Calculated properties

r²SCAN gives the (001) surface of Au5Cu2 (space group C2/c) (7.3 Å film) an avg. NN distance rNN of 2.579 Å, a z_max − z_min of the slab's atomic positions of 6.195 Å and a minimum interatomic distance of 2.412 Å.
r²SCAN gives the (10-10) surface of Y3NiIn2Ga3 (space group P-62m) (12.3 Å film) an average DOS within approximately ±0.2 eV of the Fermi level of 0.516 states/eV per atom.
PBEsol gives the (1 0 0) face of Ag₃In (space group I4/mmm, #139) (6.2 Å film) a surface energy σ of 1.02 J m-2.
PET-MAD-S 1.6 (machine-learned potential) gives the (0 1 0) face of K₂N₂Cl (space group C2/m, #12) (12.6 Å film) a surface energy σ of 0.31 J m-2.
r²SCAN gives the point defect Fe_Mn in hexagonal MnCoGe (space group P6₃/mmc, #194) (8.33% Fe) an average DOS within approximately ±0.4 eV of the Fermi level of 0.485 states/eV per atom, a spin polarization around the Fermi energy of -12.94 %, a total spin magnetic moment of the cell of 51.23 Bohr magnetons and a highest spin magnetic moment among all atomic sites of 3.666 Bohr magnetons.
r²SCAN gives the (1 0 0) face of In₂GaAsSb₂ (space group I4̄m2, #119) (11.0 Å film) a surface energy σ of 0.51 J m-2.
DD-r2SCANH predicts that monoclinic caesium tetraiodocadmate (space group P2₁/m, #11) has a calculated largest gap near EF of 5.206 eV and a calculated electronic gap between occupied and empty levels of 5.206 eV.
SG4 predicts that the (110) surface of Sc4Ru3Si (space group P4/mmm) (4.6 Å film) has an E_vac − EF of 4.20 eV.
HSE12s predicts that the (0 0 1) face of B19′ NiTi (9.3 Å film) has a calculated band gap of 0.00 eV. In the lab, bulk NiTi (martensite, P21/m) shows a band gap of 0 eV (metallic, no gap).
HSE12 predicts that the point defect Pb_As in Pd₃As (space group P1, #1) (1 in 8) has an average DOS within approximately ±0.4 eV of the Fermi level of 0.295 states/eV per atom.
PBEsol gives Ti substituting for W in D019 WCo3 (space group P63/mmc) (1 in 6) an average DOS within approximately ±0.4 eV of the Fermi level of 0.882 states/eV per atom, a spin polarization around the Fermi energy of -1.92 %, a total spin magnetic moment of the cell of 1.956 Bohr magnetons and a highest spin magnetic moment among all atomic sites of 0.138 Bohr magnetons.
AM05 predicts that SrLa₂Ag₆ (space group P6/mmm, #191) has an average DOS within approximately ±0.4 eV of the Fermi level of 0.673 states/eV per atom.
AM05 predicts that Ti substituting for La in LaVO4 (space group P21/c) (1 in 4) has a calculated largest gap near EF of 2.865 eV and a calculated electronic gap between occupied and empty levels of 0.041 eV. Measurements on undoped LaVO4 (monoclinic monazite, P21/c) find a band gap of 3.5 eV (powder).
optPBE-vdW gives the (11-20) surface of Ta2NbWC3 (space group R3m) (7.7 Å film) (remark: doubtful: it includes the strain energy of another functional's geometry) a surface energy σ of 3.28 J m-2.
revM11 gives the point defect Gd_Nb in Mg₃Nb₆O₁₁ (space group P3̄m1, #164) (1 in 12) a calculated largest gap near EF of 0.243 eV and a calculated electronic gap between occupied and empty levels of 0.000 eV.
HISS predicts that the (112̄0) face of ordered MgSe₀.₅Te₀.₅ (space group R3̄m, #166) (12.1 Å film) has a VBM depth below vacuum of 5.53 eV.
rVV10 predicts that TaSnS₄ (space group P2₁/m, #11) has a V/N of 22.0 Å3/atom.
HSE06 predicts that MgZrN2 (space group I41/amd) has a calculated lowest direct band-gap energy E_dir of 1.606 eV.
r²SCAN gives Ti2CuH2 (space group I4/mmm) a V/N of 10.0 Å3/atom.
HSE06 gives SrLaCuTe3 (space group P21/m) a minimum interatomic distance of 2.677 Å.
HSE06 gives the point defect W_V in K₃VO₈ (space group I4̄2m, #121) (1 in 4) a calculated electronic gap between occupied and empty levels of 0.980 eV, a total spin magnetic moment of the cell of 1 Bohr magnetons and a highest spin magnetic moment among all atomic sites of 0.913 Bohr magnetons.
r²SCAN gives the point defect Si_Sc⁰ in V-phase Sc₂AlSi₂ (30-atom cell) an average DOS within approximately ±0.4 eV of the Fermi level of 0.374 states/eV per atom.
HSE06+D3 predicts that Bi₂Sb₂S₃Te₃ (space group Pm, #6) has a calculated band gap of 0.60 eV.
PBEsol predicts that the (010) surface of Ta3V2Mo3 (space group Immm) (6.7 Å film) has a surface energy σ of 2.93 J m-2.
HSE06 gives Te substituting for O in ZnO (space group F-43m) (1 in 16) a calculated largest gap near EF of 1.613 eV and a calculated electronic gap between occupied and empty levels of 1.613 eV. Measurements on undoped ZnO (zinc blende, F-43m) find a band gap of 3.27 eV.
HSE06 predicts that NaSrLaF₆ (space group P3, #143) has a unit cell dimension a of 6.223 Å and a c lattice constant of 3.845 Å.
r²SCAN predicts that Sc3FeRu2Si3 (space group Amm2) has a V/N of 15.2 Å3/atom.
HSE06 gives the (100) surface of SrMgSi (space group Pnma) (3.9 Å film) (remark: doubtful) an E_vac − EF of 3.08 eV.
r²SCAN gives Cd₂Zn₆Se₅STe₂ (space group Cm, #8) an electron band mass of 0.12 m_0.
HISS predicts that the (112̄0) face of YAgOSe (space group R3̄m, #166) (7.9 Å film) (remark: doubtful: it includes the strain energy of another functional's geometry) has a surface energy σ of 0.54 J m-2.
PBEsol gives the point defect V_K⁰ in CsKO (space group C2/m, #12) (36-atom cell, from the pure elements) a defect formation enthalpy ΔHf of 2.02 eV.
MACE-MPA-0 (machine-learned potential) predicts that Hf₃Ir₂RhAl₃ (space group P6̄2m, #189) has a lowest Γ-point phonon frequency excluding acoustic modes (imaginary reported as negative) of 88.01 cm^-1.